## SnSi2CGe2 (Cm)
r2SCAN+D3(BJ) results
computed band gap: 0.00 eV

## H2ZnO2 (P-3m1)
HSE06@PBE results
computed band gap: 4.39 eV

## tetragonal SiS2 (I-42d)
PBE0@PBE results
computed band gap: 4.72 eV

## Sb2AsClBr2 (Pmn21), sheet, 1 layer
HSE06@PBE results
remark: doubtful: the cell's symmetry or starting geometry may have kept it from a lower structure
computed band gap: 0.69 eV

## Au2K10As3P (P3m1)
HSE06+D3(BJ) results
computed band gap: 1.11 eV

## Ta2ZrC3 (I4/mmm)
GGA-PBEsol results
computed band gap: 0.00 eV

## PtCu (P4mm), (110) surface, 5.8 Å film
DFT-LDA results
computed band gap: 0.00 eV

## chalcopyrite SnMgAs2, (110) slab, d_slab = 8.6 Å
HSE06@PBE results
computed band gap: 1.49 eV

## ZnBaO2 (P3121)
PBE0@PBE results
computed band gap: 4.60 eV

## clinopyroxene MgGeO3 (C2/c), (001) surface, 10.3 Å film
HSE06@PBE results
computed band gap: 3.88 eV
measured: bulk MgGeO3 (Pbca): optical gap 5.68 eV (polycrystal, 295 K, diffuse reflectance)

## YLaS3 (P3m1)
SCAN results
computed band gap: 2.52 eV
measured: YLaS3 (P21/m): band gap 2.0 eV (at an unstated temperature)

## Ga2InP3 (Cmc21)
HSE06@PBE results
computed band gap: 1.92 eV

## ZnGeO3 (R32)
HSE06@PBE results
computed band gap: 3.16 eV

## TiZrSn2O6 (I4mm)
GGA-PBE results
computed band gap: 1.49 eV

## vacancy-ordered double perovskite SnCs2Cl6, (110) slab, d_slab = 11.0 Å
GGA-PBEsol results
computed band gap: 2.67 eV
measured: bulk SnCs2Cl6 (Fm-3m): optical gap 4.39 eV (powder, UV-vis absorption edge)

## ordered W0.5Mo0.5Se2 (Pmma), 2D form, 4 ML
vdW-DF-cx results
computed band gap: 0.87 eV
measured: W0.5Mo0.5Se2 (monolayer, P63/mmc): optical gap 1.57 eV (monolayer, 300 K, photoluminescence)